compound	symmetry	system	functional	remark	calculated bandgap [eV]	experiment
YSnGe	Cmcm	-	vdW-DF-cx	-	0.0	-
CsPbF3	Amm2	-	HSE06@PBE	-	4.2	-
InBN2	P3m1	-	optB88-vdW	-	0.0	-
HfGeO$_{4}$	#65	-	SCAN	-	2.2	-
WCrS$_{2}$Se$_{2}$	#156	-	DFT-HSE06	-	0.5	-
GaAlO$_{3}$	#155	ordered R32 structure with 75% unlike-atom pairs	DFT-PBEsol	-	4.0	GaAlO3 (alloy, R-3c): band gap 6.45 eV (film, XPS energy-loss onset)
PtCo$_{3}$Ge$_{2}$Si$_{2}$	#6	at 12 GPa	rSCAN	-	0.0	-
Y$_{2}$Ga$_{5}$N$_{7}$	#166	-	DFT-PBEsol	-	0.9	-
Cr$_{3}$Si	#223	+2% equibiaxial strain in (110)	DFT-PBEsol	-	0.0	unstrained Cr3Si (A15, Pm-3n): band gap 0 eV (metallic, no gap)
CuPt-ordered In2PAs	R3m	-	HSE03	-	0.5	-
ZnSc$_{2}$O$_{4}$ spinel	-	-	B3LYP	-	5.2	-
WPtS$_{4}$	#187	-	PBE+D3(BJ)	-	0.0	-
CrVO$_{4}$	#74	-	DFT-HSE06	-	3.0	CrVO4 (orthorhombic CrVO4-type (phase III), Cmcm): band gap 2.62 eV (powder, 300 K, optical absorption)
BiSb$_{5}$Te$_{6}$	#156	+1% strain along the [11$\bar{2}$0] axis, no transverse cell relaxation	PBE+D3(BJ)	doubtful: the gap is so narrow that the bands may be crossed or inverted	0.1	-
ordered Ga$_{0.5}$In$_{0.5}$P$_{0.5}$Sb$_{0.5}$	#160	-1.6% axial strain in the [0001] direction	revPBE+D3	doubtful: so small a gap may close between the k-points	0.1	-
MgAl$_{5}$	#10	-	PBE+D3	-	0.0	-
ordered GeS$_{0.25}$Se$_{0.25}$Te$_{0.5}$	#6	ε$_{biax}$ = -2.4% in the (001) plane, all other strains zero	DFT-PBEsol	-	0.0	-
ferroelectric LiNbO3	R3c	+1% uniaxial strain along [11-20]	HSE06@PBE	-	5.4	unstrained LiNbO3 (R3c): band gap 3.76 eV (powder, diffuse reflectance)
InP	-	-0.75% axial strain in the [110] direction	HSE06@PBE	-	1.2	unstrained InP (zincblende, F-43m): band gap 1.34 eV (300 K, direct)
ZnGe$_{2}$HfO$_{5}$	#156	-	DFT-PBE	doubtful: the gap is so narrow that the bands may be crossed or inverted	0.1	-
dolomite-type SrB$_{2}$SnO$_{6}$	-	-	HSE06@PBE	-	5.7	-
Pb$_{2}$BiTaO$_{6}$	#148	-2% axial strain in the [11$\bar{2}$0] direction	HSE06@PBE	-	2.9	-
ordered W$_{0.5}$Mo$_{0.5}$N	#187	+2% equibiaxial strain in (0001)	rSCAN	-	0.0	-
PtPdNi$_{2}$Ge$_{4}$	#6	-2% equibiaxial strain in (001)	DFT-PBEsol	-	0.0	-
CaCl2	Fm-3m	-	DFT-PBE	-	4.9	CaCl2 (Pnnm): band gap 10.5 eV (single crystal, XPS and quantum yield)
AuSbTe$_{2}$	#160	ε$_{biax}$ = -1.5% in the (0001) plane, all other strains zero	DFT-PBE	-	0.0	-
AgCu$_{3}$O$_{2}$	#64	+2% axial strain in the [100] direction	DFT-PBEsol	-	0.5	-
Al2PAs	P3m1	+1% uniaxial strain along [11-20]	DFT-PBE	-	1.2	-
Sr$_{2}$PbSnF$_{8}$	#99	-	HSE06@PBE	-	4.3	-
TaSbO$_{5}$	#65	-	PBE0@PBE	-	2.6	-
MgZn$_{5}$O$_{6}$	#157	+2% equibiaxial strain in (10$\bar{1}$0)	DFT-PBE	-	1.0	-
GeSi3	P2/m	-	WC	-	0.4	-